Computed values

## In5GaP6 (P1)
r²SCAN results
lattice constant a: 5.831 Å
lattice constant b: 7.135 Å
lattice constant c: 8.242 Å

## VW2 (I4/mmm, no. 139)
r²SCAN results
lattice constant a: 3.105 Å
lattice constant c: 9.281 Å

## ScMnGe (I4/mmm, no. 139), hafnium-on-scandium substitution, 1 in 10
r²SCAN results
lattice constant a: 3.896 Å
lattice constant c: 14.03 Å
mean distance from the doped site to its 9 nearest neighbours: 2.923 Å
change in volume per atom: -0.855 %

## Ba3Mg2As4 (C2/m, no. 12), rubidium-on-barium substitution (6-fold site), 1 in 12
r²SCAN results
lattice constant a: 17.34 Å
lattice constant b: 4.534 Å
lattice constant c: 7.401 Å
mean distance from the doped site to its 6 nearest neighbours: 3.397 Å
change in volume per atom: 0.255 %

## Y5Ru2Au (Fmmm), Ag substituting for Au, 1 in 4
r²SCAN results
lattice constant a: 10.77 Å
lattice constant b: 10.79 Å
lattice constant c: 13.43 Å
mean distance from the doped site to its 10 nearest neighbours: 3.288 Å
change in volume per atom: 0.463 %

## FePt4Pd4 (I4/mmm)
PBEsol results
lattice constant a: 8.213 Å
lattice constant c: 3.870 Å

## zircon (ZrSiO4), palladium-on-silicon substitution, 1 in 6
r²SCAN results
lattice constant a: 6.636 Å
lattice constant c: 6.142 Å
mean distance from the doped site to its 4 nearest neighbours: 1.868 Å
change in volume per atom: 2.811 %

## YAg5Al7 (C2, no. 5), gallium-on-aluminum substitution (next to 6 Ag, 7 Al and 1 Y), 1 in 14
r²SCAN results
lattice constant a: 10.72 Å
lattice constant b: 8.968 Å
lattice constant c: 5.497 Å
mean distance from the doped site to its 14 nearest neighbours: 3.058 Å
change in volume per atom: 0.126 %

## FeCo8Ni3 (P-31m, no. 162)
r²SCAN results
lattice constant a: 4.292 Å
lattice constant c: 8.094 Å
density: 9.046 g/cm³
mean distance to the nearest neighbour: 2.474 Å
shortest distance between two atoms: 2.472 Å

## ordered Ge0.875Si0.125 (P2_1/m, no. 11), antimony-on-silicon substitution, 1 in 4
r²SCAN results
lattice constant a: 9.523 Å
lattice constant b: 4.047 Å
lattice constant c: 9.552 Å
mean distance from the doped site to its 4 nearest neighbours: 2.634 Å
change in volume per atom: 2.532 %

## YB4 (yttrium tetraboride) (P4/mbm, no. 127), nitrogen-on-boron substitution (site 1 of 3), 1 in 32
r²SCAN results
lattice constant a: 7.112 Å
lattice constant c: 3.974 Å
mean distance from the doped site to its 5 nearest neighbours: 1.738 Å
change in volume per atom: -0.856 %

## 6R-TaSe2 (R3m), Re substituting for Ta (site 2 of 2), 1 in 8
r2SCAN+rVV10 results
lattice constant a: 3.440 Å
lattice constant c: 38.21 Å
mean distance from the doped site to its 6 nearest neighbours: 2.543 Å
change in volume per atom: -1.132 %

## Mg2Pt6B (Fm-3m, no. 225)
r²SCAN results
lattice constant a: 8.082 Å

## MgPd7Te2 (Fmmm), Br substituting for Te, 1 in 6
r²SCAN results
lattice constant a: 5.664 Å
lattice constant b: 5.672 Å
lattice constant c: 22.31 Å
mean distance from the doped site to its 8 nearest neighbours: 2.830 Å
change in volume per atom: 0.240 %

## GeS2 (germanium(IV) sulfide) (P4_2/nmc, no. 137)
r2SCAN+D3(BJ) results
lattice constant a: 3.474 Å
lattice constant c: 10.97 Å
measured: a = 3.469, c = 10.975 Å (powder, Rietveld refinement)

## rock-salt gallium(II) telluride (Fm-3m, no. 225), nickel-on-gallium substitution, 1 in 16
r²SCAN results
lattice constant a: 5.821 Å
mean distance from the doped site to its 6 nearest neighbours: 2.747 Å
change in volume per atom: -2.232 %

## Y5Ge3 (P6_3/mcm, no. 193), aluminum-on-germanium substitution, 1 in 12
r²SCAN results
lattice constant a: 8.514 Å
lattice constant c: 6.468 Å
mean distance from the doped site to its 11 nearest neighbours: 3.243 Å
change in volume per atom: 0.837 %

## ErSnGe (Cmcm)
PBEsol results
lattice constant a: 4.312 Å
lattice constant b: 15.71 Å
lattice constant c: 4.020 Å
density: 8.745 g/cm³
mean distance to the nearest neighbour: 2.871 Å
shortest distance between two atoms: 2.647 Å

## AgC2N3 (silver dicyanamide) (Pnma, no. 62)
r²SCAN results
lattice constant a: 16.05 Å
lattice constant b: 3.540 Å
lattice constant c: 6.202 Å
measured: a = 16.133, b = 3.612, c = 5.983 Å (diffraction, on the paper's own axes)

## Sb2SeTe2 (P-1), I substituting for Se (6-fold site), 1 in 6
rVV10 results
lattice constant a: 4.368 Å
lattice constant b: 11.32 Å
lattice constant c: 11.44 Å
mean distance from the doped site to its 6 nearest neighbours: 3.320 Å
change in volume per atom: 2.229 %

## Pb7S3Se4 (Cm, no. 8), chlorine-on-sulfur substitution (site 2 of 3), 1 in 9
r²SCAN results
lattice constant a: 7.515 Å
lattice constant b: 4.309 Å
lattice constant c: 24.76 Å
mean distance from the doped site to its 6 nearest neighbours: 3.171 Å
change in volume per atom: 0.879 %

## MnRh3Zn4 (P4/mmm)
r²SCAN results
lattice constant a: 3.062 Å
lattice constant c: 11.56 Å

## PbSnS2 (R3m, no. 160), germanium-on-tin substitution, 1 in 7
r2SCAN+rVV10 results
lattice constant a: 4.007 Å
lattice constant c: 22.34 Å
mean distance from the doped site to its 6 nearest neighbours: 2.847 Å
change in volume per atom: -1.039 %

## BaGa4Al3 (P4/mmm, no. 123)
r²SCAN results
lattice constant a: 4.715 Å
lattice constant c: 7.763 Å